formula, symmetry, case, theory, remark, result, measured
orthorhombic silicon diphosphide, #55, "two-dimensional structure, 2L", LDA, -, computed smallest direct gap 1.192 eV, "bulk SiP2 (Pbam): optical gap 1.89 eV (300 K, optical absorption)"
Sn3Ge3Si4, #160, -, GFN1-xTB (tight binding), -, shear modulus (Hill average) 25.54 GPa; Young's modulus (Hill average) 67.80 GPa; elastic constant C11 95.78 GPa; elastic constant C12 47.03 GPa; elastic constant C13 46.11 GPa; elastic constant C33 123.0 GPa, -
ZrNbCN, R3m, "(11-20) surface, 4.8 Å film", SevenNet-0 (machine-learned potential), -, surface energy 2.30 J/m², -
Cs5KTe2H2, I4/mmm, -, PBE+D3(BJ), -, computed band gap 1.92 eV, -
fcc silver, -, "substitutional Cd, substitution level 1/27", r2SCAN, doubtful, density of states within about 0.4 eV of the Fermi level 0.258 states/eV per atom, -
zinc silicon nitride, #160, "Cu dopant on a Zn site, substitution level 1/7", PBE+D3(BJ), -, computed widest gap near the Fermi level 0.376 eV; computed gap between filled and empty levels 0.000 eV, -
Al2CTe, #160, -, PBE0, -, computed band gap 1.13 eV, -
AuAg3, -, "thin (111)-oriented layer, ≈10 Å thick, Ag → Zn substitution at the outermost Ag sites", PBE, -, mean distance to the nearest neighbour 2.830 Å; height between the outermost atoms 7.307 Å; distance from a replaced site to the nearest atom of the rest of the film 2.772 Å, -
TiCuAl4, #38, -, EAM (force field), -, volume 16.1 Å³ per atom, -
Cd2SeTe, #160, "(11-20) slab, slab thickness = 6.7 Å", PBE+D3, -, ionization potential 5.39 eV, -
GeSiO4, #7, "(010) slab, slab thickness = 15.3 Å", HSE06@PBE, -, electron affinity 4.57 eV, -
AuAl, #62, -, LDA, doubtful: it includes the strain energy of another functional's geometry, energy of formation -0.46 eV per atom, AuAl (β): formation enthalpy -77.4 kJ/mol
NbRuCoAl, #99, "(110) slab, slab thickness = 8.7 Å", PBE, doubtful: it includes the strain energy of another functional's geometry, surface energy 1.71 J/m², -
Sn3Si, #42, -, PBEsol, -, shear modulus (Hill average) 19.93 GPa; Young's modulus (Hill average) 51.35 GPa, -
EuRh2As2, #139, "(100) slab, slab thickness = 4.0 Å", r2SCAN, -, net moment 1.36 μB per atom, -
Si3C2Ge, #4, "N dopant on a C site (site 1 of 2), substitution level 1/8", PET-OMat-S (machine-learned potential), -, substitution energy -0.45 eV, -
Al3PAs2, P3m1, "(11-20) surface, 7.9 Å film", PBEsol, -, surface energy 0.84 J/m², -
MgAl3B8, #47, -, PBE, -, density of states within about 0.4 eV of the Fermi level 0.101 states/eV per atom, -
HZO, #88, "(110) slab, slab thickness = 3.6 Å", PBEsol, -, surface energy 0.99 J/m², -
SiSeS, #46, -, PET-MAD-S 1.6+D3(BJ) (machine-learned potential), -, energy of mixing from SiSe2 and SiS2 in the C2/c structure 6.023 meV/atom, -
FeSi-type PtAl, -, "(001) slab, slab thickness = 4.9 Å", PBEsol, doubtful: it includes the strain energy of another functional's geometry, surface energy 1.81 J/m², -
Pt2Si3, #194, -, PW91, -, density of states within about 0.4 eV of the Fermi level 0.296 states/eV per atom, -
Si7Ge, #8, -, PBEsol, -, computed band gap 0.25 eV, -
Cd2SSe, R3m, "(11-20) surface, 8.6 Å film", LDA, -, ionization potential 6.06 eV, -